Simulation summary

formula & symmetry & functional & result & measured \\
\hline
foordite (tin niobate) & - & DFT-HSE06 & lattice constant a 17.147 Å; lattice constant b 4.873 Å; cell angle β 91.72 degrees & SnNb2O6 (C2/c): a = 17.12 Å (film, 20 nm, X-ray diffraction, on the paper's own axes) \\
alpha-anhydrous sodium tetraborate & P-1 & MS2 & lattice constant a 6.519 Å; lattice constant b 8.617 Å; lattice constant c 10.469 Å; cell angle α 93.18 degrees; cell angle β 94.60 degrees; cell angle γ 90.60 degrees & - \\